{"compound": "MgCdTe₂", "space_group": "R3m", "method": "PBEsol", "crystallographic density D_x [g/cm3]": 4.814, "mean nearest-neighbour (NN) spacing [Å]": 2.794, "unit-cell edge length a [Å]": 4.578, "length of lattice vector c [Å]": 22.34, "⟨d_NN⟩ (Cd site, 4-fold coordination) [Å]": 2.812}
{"compound": "Al₄PSb₃", "space_group": "P4̄m2", "system": "shear strain of +4.5% between the [001] and [110] directions", "method": "PET-MAD-S 1.6 (machine-learned potential)", "remark": "without LO-TO splitting", "ω_max(Γ) [cm-1]": 386}
{"compound": "InSbSeTe₂", "system": "sheet", "method": "r2SCAN", "remark": "without LO-TO splitting", "ω_max(Γ) [cm-1]": 182}
{"compound": "Sc₄AlN₅", "space_group": "R3̄m", "method": "r2SCAN", "remark": "doubtful: it includes the strain energy of another functional's geometry", "enthalpy of formation [eV/atom]": -2.0}
{"compound": "Pb₂ZrTiO₆", "space_group": "Fm3̄m", "method": "vdW-DF", "remark": "doubtful", "hole effective mass (harmonic mean over directions) [m_e]": 1.692}
{"compound": "FeCoO2", "space_group": "P3m1", "system": "+1.5% uniaxial strain along [0001]", "method": "PBEsol", "magnetic moment per atom [μB/atom]": 1.7}
{"compound": "InGa2P3", "space_group": "I-4m2", "system": "+2.25% biaxial strain in the (110) plane", "method": "HSE06@PBE", "calculated electronic band gap [eV]": 1.8}
{"compound": "SnGeS₂", "space_group": "P4/mmm", "method": "LDA", "enthalpy of formation [eV/atom]": -0.4}
{"compound": "Cu₃TaS₄", "space_group": "P4̄3m", "system": "fixed Cu₃TaSe₄ cell", "method": "GLLB-SC", "calculated direct band gap [eV]": 3.656}
{"compound": "Pd₂GeSi", "space_group": "P2₁", "method": "PET-OMAD-S (machine-learned potential)", "remark": "doubtful: it relaxed to a cell whose proportions differ from the given one's by over 8%; without LO-TO splitting", "ω_max(Γ) [cm-1]": 330}
{"compound": "In₂PAs", "space_group": "Pmn2₁", "system": "+0.5% uniaxial strain parallel to [100]", "method": "GFN1-xTB (tight binding)", "ΔE vs. the undeformed cell [meV atom⁻¹]": 0.118, "uniaxial normal stress (compression negative) [GPa]": 0.272}
{"compound": "PtAuNi₂Si₂", "space_group": "P3m1", "system": "biaxially strained by -0.5% in the (0001) plane", "method": "LDA", "out-of-plane strain normal to (0001) [%]": 0.752}
{"compound": "Hf₂ZrTiS₈", "space_group": "I4̄2m", "method": "PBEsol", "calculated electronic band gap [eV]": 0.6}
{"compound": "tetragonal WO₃", "space_group": "P4/nmm", "expt.": "volume = 13.83 Å³/atom (diffraction)", "method": "r2SCAN", "volume [A^3/atom]": 14}
{"compound": "Al₅P₃As₂", "space_group": "Cm", "method": "PET-OMat-S (machine-learned potential)", "remark": "without LO-TO splitting", "ω_max(Γ) [cm-1]": 424}
{"compound": "HgSe", "space_group": "P3₂21", "expt.": "HgSe (F-43m): highest zone-centre phonon = 133 cm⁻¹ (90 K, Raman scattering)", "method": "r2SCAN+rVV10", "remark": "without LO-TO splitting", "ω_max(Γ) [cm-1]": 221}